Calculated properties

When Sr2MgOsO6 (Fm-3m) is calculated with r2SCAN, the near-Fermi-level density of states (DOS, window half-width ≈ 0.2 eV) is 0.305 states/eV per atom, the spin polarisation near the Fermi level is 99.95 % and the maximum site-projected spin moment is 1.413 μ_B. We ran PBEsol on the Mo-Ni compound Mo3Ni (Pm-3m, No. 221) (remark: doubtful) and found that its Hill shear modulus is 86.12 GPa, its VRH-averaged elastic modulus E is 232.9 GPa, its elastic stiffness c11 is 313.4 GPa, its elastic stiffness c12 is 237.5 GPa, its Poisson's ratio (Voigt–Reuss–Hill average) is 0.352 and its polycrystalline longitudinal elastic wave velocity v_l is 6.074 km s⁻¹. We ran r2SCAN on Co4VGeO8 (P1, No. 1) and found that its maximum site-projected spin moment is 2.660 μ_B. When the Ti-Ta compound TiTa (P-6m2, No. 187) is calculated with WC, the near-Fermi-level density of states (DOS, window half-width ≈ 0.2 eV) is 1.443 states/eV per atom and the average Fermi velocity is 3.293 10⁵ m/s. We ran PET-OMat-S+D3(BJ) (machine-learned potential) on In2Ga2AlP5 (indium gallium aluminum phosphide) (F222, No. 22) and found that its relative energy E_rel (reference: Imm2 ordering) is -2.730 meV/atom. When simple cubic tin is calculated with PBEsol, the near-Fermi-level density of states (DOS, window half-width ≈ 0.4 eV) is 0.550 states/eV per atom and the highest Γ-point phonon frequency of the simulation cell is 118.2 1/cm. When a two-dimensional crystal of niobium disulphide (strained +1.5% along both in-plane axes) is calculated with r2SCAN, the WF is 5.4 eV. When NbCo2Ni (P4/mmm) is calculated with WC, the near-Fermi-level density of states (DOS, window half-width ≈ 0.2 eV) is 0.655 states/eV per atom, the average Fermi velocity is 2.434 10⁵ m/s, the spin polarisation near the Fermi level is -51.15 % and the maximum site-projected spin moment is 0.395 μ_B. In experiments on Al2SiO5 (P-1), the volume is 9.19 Å³/atom (diffraction). When kyanite (Al2SiO5) (P-1) is calculated with rigid-ion Morse (force field), the V/N is 9 Å3/atom. We ran PBE on Ga5AlAs5Bi (P3m1, No. 156) and found that its E_f is -0.3 eV atom⁻¹. We ran PBE on Pd2Ni3 (I4/mmm) and found that its net magnetic moment μ is 0.5 μ_B/atom. When NaCl (Fm-3m) is measured, the band gap is 8.5 eV (rock-salt, approximate). When table salt is calculated with HSE06@PBE, the theoretical bandgap energy is 6.5 eV. In experiments on unstrained GaP0.2As0.8 (alloy, F-43m), the band gap is 1.65 eV (300 K, direct, electroreflectance). When Ga5PAs4 (R3m, No. 160) (under biaxial strain of +1.5% in the (0001) plane) is calculated with PBEsol, the theoretical E_g^dir is 0.410 eV. When Pt3S4Se2 (P-3m1, No. 164) (under biaxial strain of +1.5% in the (0001) plane) is calculated with HSEsol (remark: doubtful: it includes the strain energy of another functional's geometry), the energy relative to the unstrained structure is 27.09 meV/atom. In experiments on InS (Pnnm), the formation enthalpy is -133.9 kJ/mol (298 K). When InS (P63/mmc) (started as NiAs type) is calculated with optB86b-vdW, the E_f is -0.5 eV atom⁻¹. We ran rev-vdW-DF2 on NbReS2Se2 (P-6m2, No. 187) (ε_[1-100] = +2%, uniaxial) and found that its V/N is 20 Å3/atom. When the Ru-Co-Pt-Al compound RuCo2PtAl4 (Cmmm, No. 65) (under biaxial strain of -1.5% in the (001) plane) is calculated with revPBE, the near-Fermi-level density of states (DOS, window half-width ≈ 0.2 eV) is 0.318 states/eV per atom. We ran PBE on ZrVN2 (zirconium vanadium nitride) (P-6m2, No. 187) and found that its ρ is 6.818 g/cc, its mean nearest-neighbour distance is 2.152 Å, its cell parameter a is 2.984 Å, its lattice constant c is 5.374 Å and its avg. NN distance at the V site (6 neighbors) is 2.117 Å. When ZrGeSiO6 (P2, No. 3) is calculated with PBEsol (remark: without LO-TO splitting), the highest optical phonon frequency at Γ is 1073 1/cm. We ran r2SCAN on Zr2Nb3C2N3 (R3m) (at 3 GPa) and found that its near-Fermi-level density of states (DOS, window half-width ≈ 0.2 eV) is 0.324 states/eV per atom. When the Mn-Fe compound MnFe3 (Pmm2, No. 25) (under biaxial strain of -0.8% in the (010) plane) is calculated with MEAM (force field), the energy relative to the unstrained structure is 1.282 meV/atom and the ⟨σ_∥⟩ (tension positive) is -2.205 GPa. When PtPdSi2 (platinum palladium silicide) (Pmc21, No. 26) is calculated with rev-vdW-DF2, the near-Fermi-level density of states (DOS, window half-width ≈ 0.2 eV) is 0.245 states/eV per atom. We ran HSE06@PBE on Mg2AsCl (P3m1, No. 156) (under biaxial strain of +1.2% in the (0001) plane) and found that its theoretical E_g^dir is 2.079 eV. We ran PBEsol on BaCa2F6 (barium calcium fluoride) (P-3m1, No. 164) (under biaxial strain of -0.8% in the (0001) plane) and found that its energy relative to the unstrained structure is 0.961 meV/atom and its ⟨σ_∥⟩ (tension positive) is -0.907 GPa. When InGa5P6 (Cm) is calculated with PET-MAD-S 1.6 (machine-learned potential), the V/N is 21 Å3/atom. When B2PAs (Pm, No. 6) is calculated with r2SCAN, the theoretical E_g^dir is 1.447 eV. When KPbIClBr (Pmmm, No. 47) is calculated with PBEsol, the theoretical E_g^dir is 1.206 eV. Experiment gives KTa0.5Nb0.5O3 (alloy) a band gap of 3.6 eV. When K2TaNbO6 (potassium tantalum niobium oxide) (Pmm2, No. 25) is calculated with HSE06@PBE, the theoretical bandgap energy is 3.8 eV. We ran WC on Cs2NaFeF6 (cesium sodium iron fluoride) (Fm-3m, No. 225) and found that its net magnetic moment μ is 0.5 μ_B/atom. When h-BN-type magnesia (-2.4% biaxial strain in (11-20), no Poisson relaxation) is calculated with PET-OMat-S (machine-learned potential), the energy relative to the unstrained structure is 12.34 meV/atom and the ⟨σ_∥⟩ (tension positive) is -7.612 GPa. We ran PET-OMAD-S (machine-learned potential) on InB3Sb4 (R3m, No. 160) and found that its Hill shear modulus is 19.65 GPa, its VRH-averaged elastic modulus E is 53.54 GPa, its elastic stiffness c11 is 129.6 GPa, its elastic stiffness c12 is 39.50 GPa, its elastic stiffness c13 is 42.76 GPa and its elastic stiffness c33 is 83.96 GPa. When InAlP2 (R3m) (-1.2% uniaxial strain along [11-20]) is calculated with r²SCAN+rVV10, the V/N is 23 Å3/atom.